rhombohedral AsSbSeTe2 (R3m, No. 160) by PET-MAD-S 1.6+D3(BJ) (machine-learned potential) (remark: without LO-TO splitting) => top optical phonon 205 cm⁻¹
Cd2SSe (P3m1) by PBE+SOC (remark: without LO-TO splitting) => top optical phonon 246 cm⁻¹
trigonal ordered Si0.5Ge0.5 (P3m1, No. 156), [0001] axis strained uniaxially by +0.75% by PET-OMat-S (machine-learned potential) (remark: without LO-TO splitting) => top optical phonon 465 cm⁻¹ [experiment: Si0.5Ge0.5 (diamond-type random alloy, Fd-3m): highest zone-centre phonon 490 cm⁻¹ (film, 300 K, Raman scattering)]
SnGe (F-43m) by DFT (PBEsol) (remark: without LO-TO splitting) => top optical phonon 229 cm⁻¹
TiSn2C3 (P3m1) by MACE-MPA-0 (machine-learned potential) (remark: without LO-TO splitting) => top optical phonon 969 cm⁻¹
tetragonal RuAl2 intermetallic (I4/mmm, No. 139), (001) biaxial strain, ε = -1% by DFT (PBEsol) (remark: without LO-TO splitting) => top optical phonon 452 cm⁻¹
orthorhombic indium gallium arsenide (InGa2As3) (Imm2, No. 44), +4.5% [001] uniaxial strain, lateral dimensions fixed by SevenNet-0 (machine-learned potential) (remark: without LO-TO splitting) => top optical phonon 201 cm⁻¹
Ca3TiO5 (I4/mcm) by MACE-MPA-0 (machine-learned potential) (remark: without LO-TO splitting) => top optical phonon 809 cm⁻¹
α-quartz SiO2, P = 6 GPa by DFT (PBEsol) (remark: without LO-TO splitting) => top optical phonon 1123 cm⁻¹ [experiment: SiO2 (P3221) at ambient pressure: highest zone-centre phonon 1157 cm⁻¹ (1.5 K, infrared reflectivity fit)]
rutile-type VF2 by DFT (PBEsol) (remark: without LO-TO splitting) => top optical phonon 471 cm⁻¹
orthorhombic ordered Sc0.75In0.25N (Pmmm, No. 47), [100], [010] shear strain component = +4.5% by DFT (PBE) (remark: without LO-TO splitting) => top optical phonon 578 cm⁻¹
orthorhombic CsTiOSe (Pmm2, No. 25) by MACE-MPA-0 (machine-learned potential) (remark: doubtful: it relaxed to a cell whose proportions differ from the given one's by over 8%; without LO-TO splitting) => top optical phonon 347 cm⁻¹